compound; space group; system; theory; result; lab value
tetragonal Ba2ZnAl3Si4; P-4m2, tetragonal; spin-unpolarized; r²SCAN; formation enthalpy -0.3 eV atom⁻¹; -
NaTi2VO6; Amm2; -; r²SCAN; calculated min. direct gap 0.38 eV; -
Ba2CuNbO6; Fm-3m; transition: Néel; r²SCAN linear response, Monte Carlo; AFM transition temperature T_N from linear-response Jij 227 K; -
cubic Pa3BiN; Pm-3m, cubic; -; r²SCAN; "ρ 13.98 g cm⁻³; cohesive energy 5.96 eV atom⁻¹; total density of states (TDOS) at EF 1.34 per eV per atom"; -
CsLa2CuSe6; C2/m; -; HSE06; calculated band gap 0.7 eV; -
KB3H; I4/mmm; -; r²SCAN; formation enthalpy -0.3 eV atom⁻¹; -
tetragonal Fe2Ga; I4/mcm, tetragonal; -; PBE; "largest atomic magnetic moment 2.42 μ_B; magnetic polarization J 1.40 T; absolute value of the spin polarization at EF 46 %; energy advantage of parallel spin alignment over the best alternative arrangement 80 meV per magnetic atom"; -
orthorhombic vanadium(V) oxide; Cmcm, orthorhombic; -; DD-r²SCANH; offset of the lowest direct gap above the band gap computed with DD-r²SCANH 0.03 eV; -
rock-salt MnO; Fm-3m; start: HSE06; G₀W₀@HSE06; "Eg (G0W0/HSE06) 3.67 eV; smallest direct QP gap between same-spin bands from one-shot GW on HSE06 4.27 eV; splitting between majority- and minority-spin conduction band edges in HSE06-based G0W0 0.00 eV; VBM spin splitting (G0W0, HSE06 starting point) 0.00 eV"; band gap = 3.6 eV (298 K)
rhombohedral Au3AsSe3; R3c, rhombohedral; compare: mixture; RPBE against the same mixture; RPBE energy relative to the mixture of competing phases 82 meV/atom; -
monoclinic CoFeVO5; C2/c, monoclinic; -; r²SCAN; total magnetic moment per atom 0.0 μ_B/atom; -
rhombohedral calcium carbonate; R3m, rhombohedral; -; HSE06; formation enthalpy -2.3 eV atom⁻¹; CaCO3 (R-3c): formation enthalpy = -1206.9 kJ/mol (298 K)
tetragonal MgIrAs; P4/nmm, tetragonal; -; r²SCAN; "ρ 9.46 g cm⁻³; decomposition energy (negative if stable) 151 meV/atom; cohesive energy 4.31 eV atom⁻¹; total density of states (TDOS) at EF 0.40 per eV per atom"; -
hexagonal LiScTl; P6_3/mmc, hexagonal; -; r²SCAN; "shear elastic modulus 31 GPa; E 77 GPa"; -
rhombohedral NbNBr; R-3m, rhombohedral; -; r²SCAN; "ρ 5.70 g cm⁻³; decomposition energy (negative if stable) 26 meV/atom; cohesive energy 5.33 eV atom⁻¹; total density of states (TDOS) at EF 0.29 per eV per atom"; -
PbV2O6; Pnma; -; r²SCAN; formation enthalpy -2.3 eV atom⁻¹; formation enthalpy = -1842 kJ/mol, or -2.121 eV/atom (room-temperature solution calorimetry)
hexagonal tin monoselenide; P6_3mc, hexagonal; -; r²SCAN+rVV10; formation enthalpy -0.4 eV atom⁻¹; SnSe (Pnma): formation enthalpy = -21.5 kcal/mol (298 K)
orthorhombic Li2SnSe3; Imm2, orthorhombic; -; a fit to the RPA's screening (on r²SCAN's bands); range-separation parameter 1.13 Å⁻¹; -
hexagonal Ti2TaB6; P6/mmm, hexagonal; -; PBE; formation enthalpy -1.0 eV atom⁻¹; -
CsCoMn2O6; C2/m; -; r²SCAN+U; total magnetic moment per atom 0.6 μ_B/atom; -
trigonal CaGdZn2Ge2; P-3m1, trigonal; -; r²SCAN; formation enthalpy -0.7 eV atom⁻¹; -
LiCrVF6; P-31c; -; PBE; volume per atom 11 Å3/atom; -
Au2InBSe4; C2/c; -; r²SCAN+rVV10; volume per atom 23 Å3/atom; -
monoclinic Ru3As4Te2; P2_1/c, monoclinic; -; r²SCAN; total magnetic moment per atom 0.0 μ_B/atom; -